Calculated properties

Compound; Space group; Case; experiment; Theory; Theoretical lowest direct band-gap energy E_dir [eV]
Sb2AsPO10; C2; -; -; DFT-PBE; 2.131
chalcopyrite CuGaS2; I-42d; +2.4% biaxial strain in the (100) plane, other dimensions held; unstrained CuGaS2 (chalcopyrite, I-42d): band gap = 2.5 eV (298 K); DFT (LDA); 0.543
ordered Ge1.5Si1.5N4; Imm2; +1.5% uniaxial strain along [100]; -; PBE0@PBE; 3.886
Hf2Sn2S7Se; Cm; +1% uniaxial strain along [001]; -; DFT-HSE06; 0.950
BiSbTe3; -; sheet; -; HSE06@PBE; 1.432
SnSi2Ge3; Cc; +0.75% biaxial strain in the (001) plane; -; HSE06@PBE; 0.895
ordered In0.5Ga0.5N; P3m1; -; In0.5Ga0.5N (alloy, wurtzite, P63mc): band gap = 1.75 eV (film, 295 K, optical absorption); GW (G₀W₀@PBE); 1.009
In3GaSe3S; -; sheet, +0.75% biaxial strain in its plane; -; MS2; 1.733